## Co2NiGa3 in R3m
r2SCAN meta-GGA results
volume per atom: 13.0 Å³ per atom

## defect chalcopyrite CdIn2Se4 in I-4, (100) surface
r²SCAN+rVV10 results
electron affinity (semilocal DFT): 5.31 eV
semilocal IP: 6.71 eV

## NV⁻ in diamond with back Ge+Ge at (−2, −2, +2)% strain
r²SCAN energies of spin-polarised determinants results
energy of the spin-zero state above the triplet: 0.23 eV

## LuSc(PO4)2 in I-4m2
r2SCAN meta-GGA results
magnetization M: 0.00 μB/atom

## CsOs2P2 in I4/mmm
DFT (PBE) results
mass per unit volume: 8.24 g/cm³
E_hull (compound itself excluded from the hull): -41 meV/atom
cohesive energy (E_coh): 5.27 eV/atom
N(E_F): 0.52 per eV per atom

## LiInS2 in Pna21
r2SCAN meta-GGA results
volume per atom: 22.9 Å³ per atom
lab value: volume 22.43 Å³/atom (diffraction)

## Mg5Co in P63/mmc
r2SCAN meta-GGA results
E_f: 0.16 eV/atom

## ThCo in Cmcm, (010) surface, no spin
r²SCAN+rVV10 results
E_vac − E_F: 2.79 eV

## KTh2Si6 in P6/mmm, (0001) facet, alt. termination
DFT (PBE) results
surface energy σ: 0.49 J m-2

## TiN: the TiN(001) surface with 2 O and 1 H added, and 1 N removed, structure 3f8654
Our DFT code (PBEsol) results
energy referenced to the starting point: -0.26 eV

## LiZnAlF6 in P312
r2SCAN meta-GGA results
mass per unit volume: 3.95 g/cm³
cohesive energy (E_coh): 4.60 eV/atom

## TiB in Cmcm, (010) facet
r²SCAN+rVV10 results
surface energy σ: 2.32 J m-2

## ZrNF in P21/c
r²SCAN+D4 results
magnetization M: 0.00 μB/atom

## WSe2–5% WS2 solid solution with 10^20.61 cm⁻³ Ta doping, grown at 1100 °C (anion share 0.8)
VASP (PBEsol with hybrid band edges) results
base-10 logarithm of the hole concentration per cm³: 20.61
acceptor transition level relative to the VBM: 0.160 eV
dopant supersaturation: -0.0380 eV

## HgGa2S4 in I-4
HSE06+D3 results
calculated band gap E_g: 2.78 eV
lab value: band gap 3.0 eV (extrapolated to 0 K, by photoluminescence excitation, on a single crystal)

## ReO3F in Cmc21
r²SCAN+rVV10 results
volume per atom: 14.2 Å³ per atom

## AgSbO3 in Fd-3m
r2SCAN meta-GGA results
calculated band gap E_g: 0.95 eV
lab value: band gap 2.3 eV (powder, spectroscopic ellipsometry)

## WSe2 (dopant: Ta, doping density: 10^20.6/cm³, growth: 1100 °C at anion share 0.6)
Our DFT code (r²SCAN) results
base-10 logarithm of the hole concentration per cm³: 20.60
acceptor transition level relative to the VBM: 0.0911 eV
log₁₀ solid solubility (cm⁻³): 21.02
dopant supersaturation: -0.286 eV

## antiperovskite Ni3CdN
DFT (PBE) results
magnetization M: 0.00 μB/atom

## Y2IrAu2 in I4/mmm
r²SCAN+rVV10 results
mass per unit volume: 12.57 g/cm³
E_hull (compound itself excluded from the hull): 59 meV/atom
cohesive energy (E_coh): 5.63 eV/atom
N(E_F): 0.39 per eV per atom

## Mg2SiO4 in Fddd
r2SCAN meta-GGA results
mass per unit volume: 3.21 g/cm³
cohesive energy (E_coh): 5.76 eV/atom
lab value: Mg2SiO4 (Pnma): density 3.2 g/cm³ (theoretical density)

## CsMgF3 in Pm-3m
HSE06 hybrid DFT results
calculated smallest valence-to-conduction band separation at the same k-point: 9.09 eV

## beryllium-doped BP with a dopant concentration of 10^19.6 cm⁻³, annealed at 700 °C after growth at 1100 °C, an anion share of 0.5 and a hydrogen partial pressure of 10^−1 bar
Our DFT code (r²SCAN) results
base-10 logarithm of the hole concentration per cm³: 19.60
acceptor transition level relative to the VBM: 0.0727 eV
log₁₀ solid solubility (cm⁻³): 19.13
dopant supersaturation: 0.247 eV

## KNaSiH6 in F-43m, element: Na, temperature: 600, vacancies: 2
PET-MAD, by classical dynamics results
remark: an upper limit
log₁₀ D*(Na) (value or upper bound, 600 K, 2% Na vacancies, uMLIP MD): -7.06 cm²/s
log10 partial ionic conductivity of sodium at 600 K with 2% of Na sites unoccupied (MD with a universal ML force field, value or upper bound): -2.64 S/cm

## GeH2Cl2, 200 °C
B3LYP-D3(BJ) saddle energies with OrbMol vibrations in transition-state theory results
decimal logarithm of the selectivity in favour of oxide: -5.75

## AlWReO8 in P21/m
r2SCAN meta-GGA results
volume per atom: 14.5 Å³ per atom

## Os3IrB4 in P-6m2
r2SCAN meta-GGA results
magnetization M: 0.00 μB/atom

## Sr2NiMnO6 in Fm-3m
r²SCAN+U results
magnetization M: 0.30 μB/atom

## KLuSnO4 in P21/c
r²SCAN+rVV10 results
magnetization M: 0.00 μB/atom

## 1.6-micron-thick (GeSi)(Si) with 2E15/cm³ doping
VASP (PBE) results
remark: an upper limit
log10 of the tunneling current at the breakdown voltage: -20 A/cm²

## silver containing trace thallium at 350 °C under an applied −1.5 GPa
VASP (PBE) results
remark: positive pressure is hydrostatic tension
solute–vacancy binding energy: 0.189 eV
activation barrier for impurity exchange with a neighbouring vacancy: 0.259 eV
attempt frequency (ν*): 1.16 THz
decimal logarithm of the solute diffusion coefficient in square centimetres per second: -13.56

## HfO2: polar orthorhombic HfO2 with 1 Sr and 2 H added, and 1 Hf and 1 O removed, in charge state +1, structure 45a5d8
Our DFT code (PBEsol) results
energy referenced to the starting point: -0.08 eV